Calculated properties

DFT-PBE predicts that SrAlO(BO3) in P212121 (compare: mixture) has a volume in PBE of 11.75 Å³ per atom and a formation energy in PBE of -2.845 eV per atom. DFT-PBE gives tetragonal BiZnO2Cl in P4mm (compare: mixture) a volume in PBE of 18.60 Å³ per atom and a formation energy in PBE of -1.309 eV per atom. DFT-PBE predicts that monoclinic Cu2IrO3 (copper iridium oxide) in C2/m (compare: mixture) has a volume in PBE of 12.20 Å³ per atom, a formation energy in PBE of -0.477 eV per atom and a largest moment on an atom in PBE of 0.60 μB. DFT-PBE predicts that hexagonal LaIr3B2 (lanthanum iridium boride) in P6/mmm (compare: mixture) has a volume in PBE of 14.06 Å³ per atom and a formation energy in PBE of -0.633 eV per atom. Experiment gives it a volume of 13.82 Å³/atom (diffraction). DFT-PBE predicts that ZrNH in F-43m (compare: mixture) has a volume in PBE of 10.54 Å³ per atom and a formation energy in PBE of -1.099 eV per atom. DFT-PBE predicts that tetragonal CaSe·2H2O in P4mm (compare: mixture) has a volume in PBE of 11.50 Å³ per atom and a formation energy in PBE of -1.214 eV per atom. DFT-PBE gives orthorhombic CsSrBr3 (cesium strontium bromide) in Pnma (compare: mixture) a volume in PBE of 42.31 Å³ per atom and a formation energy in PBE of -2.042 eV per atom. DFT-PBE predicts that monoclinic CsLa2CuSe6 (cesium lanthanum copper selenide) in C2/c (compare: mixture) has a volume in PBE of 30.76 Å³ per atom and a formation energy in PBE of -1.307 eV per atom. DFT-PBE gives rhombohedral K-Au compound K3Au4 in R-3m (compare: mixture) a volume in PBE of 30.78 Å³ per atom and a formation energy in PBE of -0.321 eV per atom. DFT-PBE predicts that hexagonal Hf5Si3 (hafnium silicide) in P63/mcm (compare: mixture) has a volume in PBE of 18.57 Å³ per atom and a formation energy in PBE of -0.739 eV per atom. Experiment gives it a formation enthalpy of -559 kJ/mol (298 K). DFT-PBE gives rhombohedral Ta2CN in R-3m (compare: mixture) a volume in PBE of 11.10 Å³ per atom and a formation energy in PBE of -0.772 eV per atom. DFT-PBE predicts that B1 InN (compare: structure) has a volume in PBE of 13.03 Å³ per atom and a formation energy in PBE of 0.335 eV per atom. In the lab, InN (P63mc) shows a volume of 15.39 Å³/atom (diffraction) and a formation enthalpy of -4.2 kcal/mol (298 K). DFT-PBE gives scheelite-type NaIO4 in I41/a (compare: mixture) a volume in PBE of 15.13 Å³ per atom and a formation energy in PBE of -0.598 eV per atom. As measured, it has a volume of 14.18 Å³/atom (diffraction) and a formation enthalpy of -429.3 kJ/mol (298.15 K). DFT-PBE gives rhombohedral KNi4Sb2 (potassium nickel antimonide) in R-3m (compare: mixture) a volume in PBE of 19.65 Å³ per atom and a formation energy in PBE of -0.226 eV per atom. DFT-PBE gives triclinic Br2O3 in P1 (compare: elements) a volume in PBE of 25.17 Å³ per atom and a formation energy in PBE of 0.244 eV per atom. DFT-PBE predicts that hexagonal Hf9Se (hafnium selenide) in P-6m2 (compare: mixture) has a volume in PBE of 22.14 Å³ per atom and a formation energy in PBE of -0.203 eV per atom. DFT-PBE predicts that cubic Y3Au3Sb4 (yttrium gold antimonide) in I-43d (compare: elements) has a volume in PBE of 24.62 Å³ per atom and a formation energy in PBE of -0.836 eV per atom. When it is measured, the volume is 23.66 Å³/atom (diffraction). DFT-PBE predicts that hexagonal Zr5Al3B (zirconium aluminum boride) in P63/mcm (compare: mixture) has a volume in PBE of 18.93 Å³ per atom and a formation energy in PBE of -0.483 eV per atom. DFT-PBE gives HP-Bi2O3 (compare: structure) a volume in PBE of 16.86 Å³ per atom and a formation energy in PBE of -1.148 eV per atom. Experiment gives Bi2O3 (P-421c) a volume of 16.88 Å³/atom (diffraction). Experiment gives Bi2O3 (monoclinic, P21/c) a formation enthalpy of -574 kJ/mol (298 K). DFT-PBE gives KRh4Zn2P2 in P4/mmm (compare: mixture) a volume in PBE of 17.54 Å³ per atom and a formation energy in PBE of -0.566 eV per atom. DFT-PBE predicts that cubic Sr2LuSbO6 in Fm-3m (compare: structure) has a volume in PBE of 14.37 Å³ per atom and a formation energy in PBE of -2.609 eV per atom. DFT-PBE predicts that tetragonal CaIr4Zn2Ge2 (calcium iridium zinc germanide) in I4/mmm (compare: mixture) has a volume in PBE of 16.35 Å³ per atom and a formation energy in PBE of -0.399 eV per atom. DFT-PBE gives tetragonal Zr2N2Te in I4/mmm (compare: structure) a volume in PBE of 17.62 Å³ per atom and a formation energy in PBE of -1.340 eV per atom. DFT-PBE predicts that orthorhombic SrCu2GeSe4 in Ama2 (compare: mixture) has a volume in PBE of 24.54 Å³ per atom and a formation energy in PBE of -0.696 eV per atom. DFT-PBE gives NaCaSbO4 in P2/m (compare: mixture) a volume in PBE of 13.22 Å³ per atom and a formation energy in PBE of -2.007 eV per atom. DFT-PBE gives NaLuS2 in R-3m (compare: mixture) a volume in PBE of 22.04 Å³ per atom and a formation energy in PBE of -1.830 eV per atom. Measurements on NaLuS2 (R-3m) find a volume of 21.69 Å³/atom (300 K, diffraction). DFT-PBE gives trigonal NaVWO6 (sodium vanadium tungsten oxide) in P3 (compare: mixture) a volume in PBE of 13.18 Å³ per atom and a formation energy in PBE of -2.205 eV per atom. DFT-PBE predicts that orthorhombic Cs2RbCaF5 (cesium rubidium calcium fluoride) in Pmm2 (compare: mixture) has a volume in PBE of 23.36 Å³ per atom and a formation energy in PBE of -3.082 eV per atom. DFT-PBE gives cubic Ac-Pt-Al compound AcPtAl in P213 (compare: elements) a volume in PBE of 25.92 Å³ per atom and a formation energy in PBE of -1.003 eV per atom. DFT-PBE gives orthorhombic Ta7Ni7B2P5 in Amm2 (compare: mixture) a volume in PBE of 12.49 Å³ per atom and a formation energy in PBE of -0.711 eV per atom. DFT-PBE gives trigonal ThTe2 (thorium telluride) in P-3m1 (compare: structure) a volume in PBE of 43.91 Å³ per atom and a formation energy in PBE of -1.160 eV per atom. DFT-PBE gives TiNiSi in F-43m (compare: structure) a volume in PBE of 14.46 Å³ per atom and a formation energy in PBE of -0.767 eV per atom. Experimentally, TiNiSi (Pnma) has a volume of 13.19 Å³/atom (diffraction).